{"formula": "SrYF5", "sg": "Immm", "xc": "PBEsol", "remark": "doubtful", "directional harmonic mean hole mass ⟨1/mh*⟩⁻¹ [m0]": 6.455}
{"formula": "B2 GaRh", "lab value": "formation enthalpy = -146 kJ/mol (give or take 0.024, by direct synthesis calorimetry)", "xc": "r2SCAN", "E_f [eV per atom]": -0.7}
{"formula": "Cs4Sb3Tl", "sg": "Pmm2", "xc": "PET-MAD-S 1.6 (machine-learned potential)", "polycrystalline shear modulus in the Voigt-Reuss-Hill approximation [GPa]": 6.59, "Young's modulus (Voigt–Reuss–Hill average) [GPa]": 16.97, "isotropic Poisson ratio (VRH)": 0.288, "longitudinal acoustic velocity (polycrystalline average) [km s⁻¹]": 2.159, "S-wave velocity of the polycrystalline material [km s⁻¹]": 1.178, "elastic-constant Debye temperature TD [K]": 107.5}
{"formula": "RhRu3", "sg": "Pmm2", "xc": "MACE-MPA-0 (machine-learned potential)", "volume per atom [Å^3/atom]": 14}
{"formula": "Ba4Ga3Pb", "sg": "Pmm2", "xc": "MS-B86bl", "density of states N(E) averaged over approximately EF ± 0.2 eV [states/eV per atom]": 1.005}
{"formula": "Cu5NiRh4", "sg": "P3m1", "case": "(0001) biaxial strain, ε = +1%", "xc": "HSE06", "theoretical electronic band gap [eV]": 0.0}
{"formula": "C2H6Zn", "sg": "P2_1/c", "xc": "HSE12s", "electron band mass [m0]": 1.23}
{"formula": "GeI2", "sg": "P6_3mc", "xc": "EV93", "directional harmonic mean hole mass ⟨1/mh*⟩⁻¹ [m0]": 1.519}